Calculated properties

crystal; space group; system; expt.; functional; remark; mean atomic volume [Å3/atom]
CaCdF4; Pmmn; superlattice with a 2 + 2 repeat; -; PET-MAD-S 1.6 (machine-learned potential); -; 13
PdCuZn2; P4/mmm; -; -; rev-vdW-DF2; -; 14
MgCdSi2P4; I-4; under biaxial strain of +1.2% in the (001) plane; -; PBEsol; -; 21
Cu2HgZrSe2Te2; Fmm2; under biaxial strain of -1% in the (100) plane; -; MS0; -; 27
V2CP2; C2/m; -; -; BEEF-vdW; -; 12
SrPbHf2O6; Imm2; -; -; LDA; -; 13
VRhZn; P4/nmm; under biaxial strain of -2% in the (001) plane; -; HSE06; -; 13
WTi5C6; P-6m2; -; -; HSE06; -; 11
NbTe2Br2; P-1; -; -; PET-OMat-S+D3(BJ) (machine-learned potential); -; 28
Al2B4As3P3; Cm; -; -; PBEsol; doubtful: it relaxed to a cell whose proportions differ from the given one's by over 8%; 15
Li2TiF6; P-31m; -; Li2TiF6 (P42/mnm): volume 10.64 Å³/atom (diffraction); HSE06; -; 10
InAl3P3As; Pmm2; under biaxial strain of +0.75% in the (001) plane; -; TM; -; 22
TaPt2SSe5; P3m1; under biaxial strain of -1.6% in the (0001) plane; -; rVV10; -; 22
Hf2Ti2CN3; P4mm; -; -; optB88-vdW; -; 11
RbNbF3; Pm-3m; -; -; PBEsol; doubtful: the cells may be in different spin or electronic states, so their differences needn't come from the stated change; 16
Cu2InGaTe4; I-42m; -; -; OFR2; -; 28
ordered Si0.5Ge0.125Sn0.375; P2; under uniaxial strain of +1.2% in the [001] direction; -; PET-MAD-S 1.6 (machine-learned potential); -; 26
Ni3Ag3O4; R-3m; -; -; PET-OMat-S (machine-learned potential); -; 16
Ba2Sr2Mg4Si3Ge; I4mm; -; -; GAM; -; 27
AlVO4; P2/c; -; -; MS0; -; 9
FePt4; C2/m; -; -; HSE06; doubtful; 15
B4P3N; Imm2; under biaxial strain of +1% in the (010) plane; -; r²SCAN+rVV10; -; 15
BaCaBiF; P4/nmm; -; -; PET-MAD-S 1.6 (machine-learned potential); -; 30
Ni4Ag; R-3m; -; -; HSE06; doubtful; 13
TiAu5; Cmmm; under 15 GPa; -; r2SCAN; -; 16
La2GaNiB2N2; P-4m2; -; -; SevenNet-0 (machine-learned potential); -; 13
YSc2InN4; P4/mmm; under biaxial strain of +2% in the (001) plane; -; PBEsol; -; 13
Au3In; I4/mmm; -; Au3In (Pmmn): volume 17.98 Å³/atom (diffraction); r²SCAN+SOC; -; 18
LuAlB2O6; R-3; -; -; TM; -; 10
MnRh2Ga; Fm-3m; under uniaxial strain of +0.75% in the [001] direction; -; r2SCAN; -; 14
IrAuSn4; P4/mmm; -; -; LDA; -; 23
K4SiGeAs4; I222; -; -; HSE06; -; 31